Simulation summary

1. HfSnSSe3 (P1, #1): rVV10 theoretical maximum bandgap in the neighbourhood of the Fermi energy 0.203 eV, theoretical occupied-unoccupied gap 0.203 eV
2. TiNb4Mo5 (P4/mmm), (110) surface, 9.0 Å film: r2SCAN meta-GGA nearest-neighbor distance averaged over all atoms 2.694 Å, film thickness measured between the outermost atomic centers 6.730 Å, smallest interatomic separation 2.609 Å
3. Cu3Al2InSe6 (C2): HSE06+D3(BJ) heat of formation -0.57 eV/atom
4. Ti2MoC3 (titanium molybdenum carbide) (Pnma, #62), (001) slab, 9.1 Å slab: DFT-LDA density of states within about 0.2 eV of the Fermi energy 0.401 states/eV per atom
5. intermetallic Sc6IrAg5 (Cmmm, #65): r2SCAN meta-GGA a-axis lattice constant 4.780 Å, cell parameter along the b axis 14.40 Å, cell parameter along the c axis 6.733 Å, density 7.177 g/cm3, nearest-neighbor distance averaged over all atoms 2.862 Å, smallest interatomic separation 2.807 Å
6. In3AlGa2Sb6 (P31m): mBJ reciprocal of the direction-averaged inverse hole effective mass 0.110 m_e
7. CsTl2NbTe4 (I-42m), (100) surface, 20.5 Å film: optB88-vdW valence band maximum below the vacuum level 5.21 eV
8. ordered Mg0.2Zn0.8O (Immm, #71): DD-r²SCANH theoretical maximum bandgap in the neighbourhood of the Fermi energy 4.104 eV, theoretical occupied-unoccupied gap 4.104 eV; vs expt.: Mg0.2Zn0.8O (alloy, wurtzite, P63mc): optical gap 3.75 eV (film, 300 K, nominal composition, Mg fraction 0.1725 by EDX, Tauc plot of absorption)
9. intermetallic Sr4Ag (Pm-3m, #221), neutral interstitial hydrogen atom (H(i)), 35 atoms/cell: r²SCAN+D4 density of states within about 0.4 eV of the Fermi energy 0.953 states/eV per atom
10. InAlPSb (R3m), (11-20) surface, 4.2 Å film: DFT-LDA (remark: doubtful: it includes the strain energy of another functional's geometry) surface energy 0.44 J/m^2
11. Ir3SeSTe4 (Cm): MS1 theoretical bandgap energy 0.00 eV
12. Cd3Hg2STe4 (R3m), (11-20) surface, 4.5 Å film: DFT (PBEsol) CBM depth below vacuum 3.59 eV
13. A15 V3Al, titanium replacing aluminum (Ti(Al)), on 1 of 8 sublattice sites: DFT (PBEsol) (remark: doubtful) total spin magnetic moment of the cell 0.000 μB
14. K3NbO2S2 (Fmm2, #42), (110) slab, 10.3 Å slab: HISS theoretical smallest direct gap 4.125 eV
15. La5SiTe4 (I4/m, #87): MACE-MPA-0 (machine-learned potential) c44 15.79 GPa, Poisson's ratio (Hill) 0.275, polycrystalline longitudinal elastic wave velocity v_l 3.791 km/s, transverse wave speed c_T in a polycrystalline solid 2.112 km/s, Debye temperature from elastic constants 217.3 K
16. Ti3CN2 (P21/m, #11), germanium replacing carbon (Ge(C)), on 1 of 4 sublattice sites: r2SCAN meta-GGA density of states within about 0.4 eV of the Fermi energy 0.380 states/eV per atom
17. Ti3B4 (Immm), (010) surface, 8.1 Å film: r²SCAN+rVV10 density of states within about 0.2 eV of the Fermi energy 0.589 states/eV per atom
18. CaCoCuGe2 (calcium cobalt copper germanide) (I-4m2, #119), neutral germanium-on-cobalt antisite (Ge(Co)), 25 atoms/cell: vdW-DF-cx (remark: doubtful) total spin magnetic moment of the cell 1.178 μB
19. Au2Sb (P63/mmc), (0001) surface, 8.6 Å film: rVV10 density of states within about 0.2 eV of the Fermi energy 0.388 states/eV per atom
20. ScBi3O6 (scandium bismuth oxide) (P21/c, #14): r²SCAN+rVV10 volume 14.5 A^3/atom
21. intermetallic ThIrAl (P-62m, #189), (10-10) slab, 18.5 Å slab: DFT (PBEsol) surface energy 1.72 J/m^2
22. rhombohedral LaFeO3 (R-3c): PET-OMat-S (machine-learned potential) volume 12.5 A^3/atom; vs expt.: LaFeO3 (Pnma): volume 12.11 Å³/atom (diffraction)
23. Ba2La2ZnW2O12 (R-3, #148), neutral interstitial tungsten (W(i)), 38-atom cell, μ_i = μ_i(pure element): DFT (PBEsol) (remark: doubtful: the cell isn't fully relaxed) ΔE_f 5.36 eV
24. Be8SeO7 (P3m1, #156): DFT (PBEsol) theoretical bandgap energy 4.17 eV